Calculations on MgNb₂N₄ [Cc, no. 9] with derived from the RPA on formation and cohesion (on PBEsol's orbitals) yield a RPA-calculated energy of formation per atom of nitrogen of -1.60 eV.
Experiment gives LiF (Fm-3m) a density of 2.64 g/cm³ (single crystal, 295.4 K) and a cohesive energy of 203.6 kcal/mol (single crystal, atomization enthalpy at 298.15 K). With r2SCAN, we obtain for lithium fluoride [Fm-3m, no. 225] a density of 2.71 g/cm^3 and a cohesive energy per atom of 4.40 eV per atom.
With r²SCAN+rVV10, we obtain for Cs₂RbTlBr₆ [Fm-3m, no. 225] a computed VBM–CBM gap of 2.08 eV.
Calculations on KPtSb [P6₃/mmc, no. 194] with r2SCAN yield a net spin moment of 0.00 μ_B/atom.
Calculations on Ra₂SrMoO₆ [R-3, no. 148] with r2SCAN yield a volume per atom of 16.3 Å³/atom.
With r²SCAN+rVV10, we obtain for KTlMnCl6 [Pc] a highest magnetic moment on any atom of 4.30 μ_B, a Js of 0.00 T and an energy of the lowest non-ferromagnetic order relative to the ferromagnetic state of -38 meV per magnetic atom.
With HSE06, we obtain for Bi₂InS₄Cl [C2/m, no. 12] a computed VBM–CBM gap of 2.34 eV.
With r²SCAN+rVV10, we obtain for ordered CsSn₀.₅Ge₀.₅Cl₃ [Fm-3m, no. 225] a formation energy per atom of -1.64 eV per atom.
Calculations on Ca₂AuBi [Fm-3m, no. 225] with r2SCAN yield a formation energy per atom of -0.93 eV per atom.
In experiments on SrCO3 (Pnma), the volume is 12.95 Å³/atom (diffraction). With r2SCAN, we obtain for SrCO3 [P213] a volume per atom of 14.4 Å³/atom.
With r²SCAN+U fit to orders, we obtain for TlNiCl₃ [Pm-3m, no. 221] (transition: Néel) a θCW (fit to energies of magnetic configurations) of -579 K, a magnon bandwidth W from a fit to the energies of magnetic configurations of 125 meV and a spin-wave velocity vsw from exchange constants fitted to different magnetic orders of 52.9 km/s.
With r2SCAN, we obtain for Ba₃MnFe₂O₉ [P-6m2, no. 187] a density of 6.33 g/cm^3, an energy above the convex hull of competing phases of 9 meV/atom and a cohesive energy per atom of 5.32 eV per atom.
With PBE, we obtain for Mn₂RhIr [P4/mmm, no. 123] a density of 12.58 g/cm^3, an energy above the convex hull of competing phases of 1 meV/atom, a cohesive energy per atom of 5.50 eV per atom and a D(EF) of 0.52 per eV per atom.
Calculations on Ba3SrNb2O9 [P-3m1] with r2SCAN yield a density of 5.86 g/cm^3, an energy above the convex hull of competing phases of 8 meV/atom and a cohesive energy per atom of 6.27 eV per atom.
Calculations on HfNi₂ZnSb₂ [R3m, no. 160] with PBE yield a volume per atom of 18.6 Å³/atom.
With PBE, we obtain for KIrSe₂ [P6₃/mmc, no. 194] a density of 6.86 g/cm^3 and a cohesive energy per atom of 3.98 eV per atom.
With rev-vdW-DF2, we obtain for Cs₂BiGaBr₆ [Fm-3m, no. 225] a net spin moment of 0.00 μ_B/atom.
Calculations on lanthanum metaborate [R3, no. 146] with r2SCAN yield a shear modulus of elasticity of 107 GPa and a Young's modulus (Y) of 265 GPa.
Calculations on LiCu₂F₆ [P4₂/mnm, no. 136] with r2SCAN yield a volume per atom of 10.5 Å³/atom.
With r²SCAN+U, we obtain for FeAl₃O₆ [R-3, no. 148] a shear modulus of elasticity of 138 GPa and a Young's modulus (Y) of 349 GPa.
Calculations on TmVTeO6 [P-421m] with r²SCAN+rVV10 yield a formation energy per atom of -2.54 eV per atom.
Calculations on SOF₄ [C2/c, no. 15] with r²SCAN+rVV10 yield a density of 3.21 g/cm^3, an energy above the convex hull of competing phases of 236 meV/atom and a cohesive energy per atom of 3.18 eV per atom.
Calculations on full-Heusler Sr₂AuBi with HSE06 yield a computed VBM–CBM gap of 0.65 eV.
With r2SCAN, we obtain for ordered Sr₀.₅Ca₀.₅Fe₂As₂ [Cmmm, no. 65] a volume per atom of 19.3 Å³/atom.